Computed values

| Crystal | Space group | System | Functional | Remark | Result | experiment |
|---|---|---|---|---|---|---|
| Bi1 Nb6 Sb1 | Pm-3 | - | r2SCAN | - | cell volume per atom 18.8 Å³/atom | - |
| Br1 Sb1 Sn1 | P3m1 | - | PBE+D3(BJ) | doubtful | density of states within about 0.2 eV of the Fermi energy 0.359 states/eV per atom | - |
| 1T-TaS2 | P-3m1 | at 4 GPa | LDA | without LO-TO splitting | maximum zone-center phonon frequency (no LO-TO splitting) 400 cm⁻¹ | TaS2 (2H, P63/mmc) at ambient pressure: highest zone-centre phonon 404 cm⁻¹ (single crystal, 300 K, Raman spectroscopy) |
| LiAgF2 | P4/mmm | - | SevenNet-0 (machine-learned potential) | - | cell volume per atom 13.7 Å³/atom | - |